{"compound": "NaBa4Sb3O12", "space_group": "Im-3m", "method": "B3LYP", "remark": "of the electrons alone, at long wavelengths", "optical refractive index": 1.95, "birefringence δ": 0.000}
{"compound": "cubic KTaO3", "method": "r2SCAN+rVV10", "maximum phonon frequency at Γ with the non-analytical term correction [cm-1]": 810}
{"compound": "Li2MoO4", "space_group": "R-3", "experimental value": "formation enthalpy -363.36 kcal/mol (298 K)", "method": "SCAN", "E_f [eV per atom]": -2.3}
{"compound": "NiSO4·H2O", "space_group": "#15", "experimental value": "bulk modulus 60 GPa (monoclinic kieserite type (alpha), high-pressure crystallography)", "method": "vdW-DF2, Reuss's bound, as under hydrostatic pressure", "bulk modulus [GPa]": 58}